Simulation summary

Calculations on Hf4Zr2PbSnB10 (P3m1) with DFT (r2SCAN) yield a modulus of elasticity in shear of 138 GPa and a Young's modulus of elasticity of 326 GPa.
With r2SCANh, we obtain for Ca23HgSb8(BO3)8 (No. 143) a theoretical band gap of 1.3 eV.
Calculations on CaMg2Zr3N6 (No. 160) with DFT (r2SCAN) yield a modulus of elasticity in shear of 75 GPa and a Young's modulus of elasticity of 196 GPa.
Calculations on the (110) LaYN2 surface (No. 33) with DFT (r2SCAN) yield a valence band maximum below the vacuum level of 2.6 eV.
With DFT (r2SCAN), we obtain for the (111) Cu3TaSe2S2 surface (No. 35) an E_surf of 0.6 J/m2.
Calculations on the (110) La2Si surface (No. 140) with DFT (r2SCAN) (remark: perhaps lowered by a distortion) yield an E_surf of 0.9 J/m2.
Calculations on Ca4Mg5V6O24 (I4122) (ion: Cu, by: interstitial, directions: 1) with HSE06 (on a learned potential's structures, which DFT didn't relax again where its forces were small, with any size correction from that potential's own relaxations, and in HSE06's lattice) yield a copper interstitial migration energy along the most favorable pathway (HSE06) of 2.23 eV.
Calculations on RhAuSn2 (P-3m1) with DFT (r2SCAN) yield a modulus of elasticity in shear of 37 GPa and a Young's modulus of elasticity of 102 GPa.
Calculations on W5Os2Ir5 (No. 10) with DFT (r2SCAN) yield a volumetric mass density of 21.24 g cm⁻³, an energy relative to competing phases of 29 meV per atom, an E_coh of 7.89 eV/atom and a total density of states (TDOS) at E_F of 0.55 per eV per atom.
Calculations on Ta2O5 (No. 141) with hybrid DFT (HSE06) yield a theoretical direct gap E_g^dir of 4.30 eV and a theoretical band gap including spin-orbit coupling of 3.78 eV. Experiment gives Ta2O5 (Amm2) a band gap of 4.0 eV (powder, diffuse reflectance).
With r2SCAN+rVV10, we obtain for CsTa8Ru4S2 (No. 63) a formation enthalpy of -0.5 eV/atom.
Calculations on K6Li4O5 (P2221) with hybrid DFT (HSE06) yield a total magnetic moment per atom of 0.0 μ_B/atom.
Calculations on TbNi2Sb2 (No. 129) with DFT (r2SCAN) yield a volume per atom of 19 Å^3/atom.
Calculations on pyrite CuS2 with DFT (r2SCAN) yield a volumetric mass density of 4.38 g cm⁻³, an energy relative to competing phases of 10 meV per atom, an E_coh of 3.45 eV/atom and a total density of states (TDOS) at E_F of 0.48 per eV per atom. Measurements on it find a density of 4.24 g/cm³ (pyrite type).
Calculations on AgPS3 (No. 136) with r2SCAN+rVV10 yield a volumetric mass density of 3.35 g cm⁻³ and an E_coh of 3.41 eV/atom.
With hybrid DFT (HSE06), we obtain for PtSO4 (No. 15) a theoretical direct gap E_g^dir of 3.66 eV.
With HSE06 with spin-orbit coupling, we obtain for PbSi3C4 (P-43m) an E_g,dir − E_g (HSE06+SOC) of 0.05 eV and a SOC-induced band gap narrowing (HSE06) of 0.07 eV.
Calculations on FeCo2Pt6 (P-31m) with DFT (r2SCAN) yield a formation enthalpy of -0.2 eV/atom.
With DFT (r2SCAN), we obtain for USbSe (P4/nmm) (remark: the magnetic order is undecided) a maximum local magnetic moment of 2.60 μB, a saturation magnetization of 0.41 T, an abs((N_↑ − N_↓)/(N_↑ + N_↓)) at E_F of 62 % and an energy gain of the FM state over the most stable alternative spin configuration of 3 meV per magnetic atom. When it is measured, the ordered moment is 1.5 μB (ZrSiS type, for U) and the saturation moment per atom is 0.56 μB (5 K, spontaneous moment from easy-axis magnetisation).
With hybrid DFT (HSE06), we obtain for Li3TlGa2O6 (No. 36) a theoretical direct gap E_g^dir of 2.24 eV and a theoretical band gap including spin-orbit coupling of 2.24 eV.
Calculations on Pt4Bi3Sb5 (No. 146) with DFT (r2SCAN) yield a theoretical band gap of 0.0 eV.
Calculations on MnMoN2 (No. 57) with DFT (r2SCAN) yield a volumetric mass density of 7.39 g cm⁻³, an energy relative to competing phases of 11 meV per atom and an E_coh of 5.24 eV/atom.
With hybrid DFT (HSE06), we obtain for langasite-type Sr3Ga3TaSi2O14 a theoretical direct gap E_g^dir of 5.90 eV, a volumetric mass density of 5.08 g cm⁻³ and an energy relative to competing phases of -14 meV per atom. In the lab, it shows a density of 5.12 g/cm³ (langasite type, single crystal, 298 K).
With DFT (r2SCAN), we obtain for Zr2Si2SbTe (P4/nmm) a degree of elongation of the equilibrium particle shape of 1, a Wulff shape flatness of 13.87, a percentage of total facet area from the dominant form in the equilibrium morphology of 88 %, a weighted surface energy of the Wulff shape of 0.20 J/m2 and a sphericity Ψ of the equilibrium particle shape of 0.37.